Computed values

SrCa3O4 [C2/m], (010) surface, 5.2 Å film | HSE06@PBE | ionization potential (IP) 4.37 eV
WMoS2Te2 [Pm], sheet, 1 layer | PBE+D3(BJ) | E<sub>f</sub> -0.45 eV atom⁻¹
hexagonal ReRuB<sub>4</sub> [P-6m2], neutral point defect C<sub>i</sub>, 24-atom host supercell, chemical potentials taken from the elemental phases | revTPSS (remark: doubtful: it includes the strain energy of another functional's geometry) | defect formation energy 5.39 eV
Na3Li3Cl4I2 [P2/m], (110) surface, 3.5 Å film | HSE06@PBE | calculated smallest direct gap 4.634 eV
(110)-oriented tetragonal SnSi<sub>2</sub> surface [I4<sub>1</sub>/amd], thickness t = 3.5 Å | DFT-LDA | γ<sub>surf</sub> 1.04 J m⁻²
Ga2TeSe [R3m], sheet, 2 layers | rVV10 (remark: doubtful) | electron affinity (EA) 4.32 eV
hexagonal trisodium antimonide [P6<sub>3</sub>/mmc], point defect Bi<sub>Sb</sub>, site fraction 1/6 | BLYP+D3(BJ) | calculated largest gap near E<sub>F</sub> 0.479 eV | calculated HOMO-LUMO energy gap ΔE<sub>HL</sub> 0.479 eV [measured: Na3Sb (hexagonal, P63/mmc): band gap 1.1 eV (n-type photocathode)]
orthorhombic titanium orthosilicate (TiSiO<sub>4</sub>) [Cmmm], (010) face, thickness t = 9.5 Å | GGA-PBE | calculated smallest direct gap 0.611 eV
rhombohedral In<sub>2</sub>SeS [R3m], nanosheet, number of layers: 3 | DFT-LDA (remark: doubtful) | electron affinity (EA) 5.35 eV
3R-tantalum(IV) selenide, nanosheet, 1 monolayer | DFT-LDA | electron work function 5.46 eV [measured: TaSe2 (P63/mmc): work function 5.5 eV (film, 4 layers, in-situ ultraviolet photoemission)]
trigonal Ga<sub>4</sub>Al<sub>3</sub>BN<sub>4</sub>As<sub>4</sub> [P3m1] | GGA-PBEsol | electronic density of states near the Fermi level (within about 0.4 eV) 0.124 states/eV per atom
monoclinic HfZrTi<sub>3</sub>MoN<sub>6</sub> [Cm] | GGA-PBEsol | mean bond length at the Hf site for 6-fold coordination 2.183 angstrom | mean bond length at the Zr site for 6-fold coordination 2.223 angstrom
tetragonal ZrTiN<sub>2</sub> [P4/mmm], neutral point defect Zr<sub>Ti</sub>, 32 atoms/cell | DFT-LDA | electronic density of states near the Fermi level (within about 0.4 eV) 0.367 states/eV per atom
AlIn3PAs3 [Amm2] | GGA-PBEsol | E<sub>f</sub> -0.25 eV atom⁻¹
(11-20)-oriented wurtzite indium(III) nitride surface, thickness t = 7.1 Å | RPBE (remark: doubtful: it includes the strain energy of another functional's geometry) | γ<sub>surf</sub> 1.13 J m⁻²
triclinic SiGe [P-1], point defect Co<sub>Si</sub> (next to 1 Ge and 3 Si), site fraction 1/16 | GGA-PBEsol | energy of substitution 1.36 eV
Ti3CN2 [P-3m1] | TPSS | electronic density of states near the Fermi level (within about 0.4 eV) 0.371 states/eV per atom
Mo6IrNi [Pm-3] | GGA-PBEsol | electronic density of states near the Fermi level (within about 0.4 eV) 1.134 states/eV per atom
CoFe [Imma], (001) surface, 15.9 Å film | GGA-PBEsol | γ<sub>surf</sub> 2.65 J m⁻²
monoclinic Ga<sub>3</sub>Al<sub>2</sub>P<sub>5</sub> [Cm] | PET-OMAD-S (machine-learned potential) | V/N 20.3 Å³/atom
CrAsSe4 [P2/m] | DFT-LDA | total magnetic moment per atom 0.30 μ_B/atom
(11-20)-oriented rhombohedral Sc<sub>3</sub>AlN<sub>4</sub> surface [R-3m], thickness t = 4.7 Å | rev-vdW-DF2 | ionization potential (IP) 3.64 eV
Sc3InAlN5 [Cm], (010) surface, 8.9 Å film | GGA-PBEsol | calculated smallest direct gap 1.526 eV
(001)-oriented orthorhombic MgPb surface [Pmma], thickness t = 21.4 Å | GGA-PBEsol | γ<sub>surf</sub> 0.46 J m⁻²